Simulation summary

- CaMg2Bi2, (11-20) film, about 10 Å thick, with N for the outermost Bi: revTPSS ionization potential 2.55 eV
- SnGe (F-43m), (110) surface, 4.4 Å film, hydrogen-capped: rev-vdW-DF2 ionization potential 5.07 eV
- cadmium chloride, two-dimensional crystal: DFT-r2SCAN ionization potential 8.33 eV
- (10-10) 2H-silicon carbide surface (P63mc, #186), hydrogen-terminated film, 8.0 Å thick: DFT-PBE ionization potential 5.01 eV
- ordered W0.5Mo0.5S2, neutral W_Mo in a sheet, periodic cell with 36 atoms: DFT-r2SCAN ionization potential 6.00 eV
- (11-20) ordered CdSe0.5Te0.5 surface (P3m1, #156), 4.5-Å-thick slab: DFT-PBE ionization potential 5.71 eV
- (100) ordered Ge0.5Si0.5O2 surface (P-421m, #113), 4.3-Å-thick slab: DFT (LDA) ionization potential 8.98 eV
- CsPbBr3 (I4/mcm), (100) surface, 12.5 Å film: DFT (LDA) ionization potential 6.31 eV; vs experimental value: CsPbBr3 (Pnma): ionisation energy = 5.8 eV (film)
- (010) CdHg4Se4Te surface (Imm2, #44), 4.5-Å-thick slab: PBE+D3(BJ) ionization potential 5.31 eV
- Mg3ZnS4 (P4/mmm), (110) surface, 12.7 Å film: HSE06@PBE ionization potential 5.87 eV
- (110) gallium antimonide-I surface, 8.8-Å-thick slab: DFT-HSE06 ionization potential 4.92 eV; vs experimental value: ionisation energy = 4.79 eV (single crystal, (110) face, 1x1 surface)
- (11-20) ordered In0.5Ga0.5Sb surface (P3m1, #156), 4.5-Å-thick slab: DFT-PBEsol ionization potential 5.07 eV
- (111) cuprite cuprous oxide surface, 12.4-Å-thick slab: HSE03 ionization potential 5.52 eV; vs experimental value: ionisation energy = 5.78 eV ((111) face, 90 K, 6 eV laser photoemission)
- SnBiSbTe4 (R3m), sheet, 1 layer: MS2 (remark: doubtful) ionization potential 5.02 eV
- (001) rock-salt tin telluride surface (Fm-3m, #225), 9.4-Å-thick slab: DFT-HSE06 ionization potential 4.19 eV
- (11-20) ordered Hg0.5Mg0.5Te surface (R3m, #160), 9.2-Å-thick slab: DFT-r2SCAN ionization potential 5.61 eV
- (010) BeCd2SSe2 surface (Imm2, #44), 12.3-Å-thick slab: SCAN ionization potential 5.68 eV
- α-tin monoxide, two-dimensional crystal, number of layers: 3: PBE+D3(BJ) ionization potential 4.28 eV; vs experimental value: SnO (P4/nmm): ionisation energy = 4.65 eV (film, p-type, measured in air, photoelectron spectroscopy in air)
- (110) cubic gallium nitride surface, 6.4-Å-thick slab: PBE0@PBE ionization potential 7.07 eV; vs experimental value: GaN (P63mc): ionisation energy = 7.5 eV (p-type; sum of electron affinity and band gap)
- (111) K2PtCl6-type rubidium hexachlorotellurate surface, 12.2-Å-thick slab: HSE06@PBE ionization potential 6.63 eV
- TiO2-II (Pbcn), (100) surface, 6.8 Å film: DFT (LDA) ionization potential 8.08 eV; vs experimental value: TiO2 (anatase, I41/amd): ionisation energy = 7.3 eV (valence band maximum relative to vacuum)
- (11-20) ordered Mg0.25Zn0.75O surface (R3m, #160), 4.8-Å-thick slab: DFT-PBEsol ionization potential 5.72 eV
- (11-20) ordered ZnS0.5Te0.5 surface (R3m, #160), 4.0-Å-thick slab: DFT-PBE ionization potential 5.65 eV
- AlPN2 (C2/m), sheet, 1 layer: PBE0@PBE ionization potential 6.89 eV